DFT results

Q: What does r²SCAN give for the strontium magnesium sulfide SrMgS2 [P4/mmm]?
A: The volume is 23.3 Å³ per atom.

Q: What does GFN1-xTB (tight binding) give for ordered AlP0.25As0.5Sb0.25 [R3m]?
A: The volume is 22.3 Å³ per atom.

Task: estimate the r²SCAN result for ZnLi2SiS2Se2 [C2].
Answer: volume 20.7 Å³ per atom

Task: estimate the r²SCAN result for Sn2Ge2SSe3 [R3m] (-0.75% uniaxial strain along [11-20]).
Answer: volume 25.3 Å³ per atom

Task: estimate the LDA result for alpha-PbO [P4/nmm].
Answer: volume 19.0 Å³ per atom
Measurements on it find a volume of 19.83 Å³/atom (295 K, diffraction).

Task: estimate the sX-LDA result for GaAl2As2Sb [P3m1].
Answer: volume 23.9 Å³ per atom

Task: estimate the PET-OMat-S (machine-learned potential) result for the lanthanum platinum aluminum silicide LaPtAlSi2 [I4mm].
Answer: volume 19.2 Å³ per atom

Task: estimate the EAM (force field) result for Co2PtNi [I4/mmm] (-2% biaxial strain in the (100) plane).
Answer: volume 11.6 Å³ per atom

Task: estimate the BEEF-vdW result for InMnSn [P4/nmm].
Answer: volume 22.6 Å³ per atom

Task: estimate the vdW-DF3-opt2 result for SrAu [R-3m].
Answer: volume 34.8 Å³ per atom
In experiments on SrAu (P21/m), the volume is 29.10 Å³/atom (diffraction).

Q: What does HSE give for L11 CuNi [R-3m] (remark: doubtful)?
A: The volume is 11.8 Å³ per atom.

Q: What does r²SCAN give for ordered PbHgS1.5Se0.5 [R-3m]?
A: The volume is 24.2 Å³ per atom.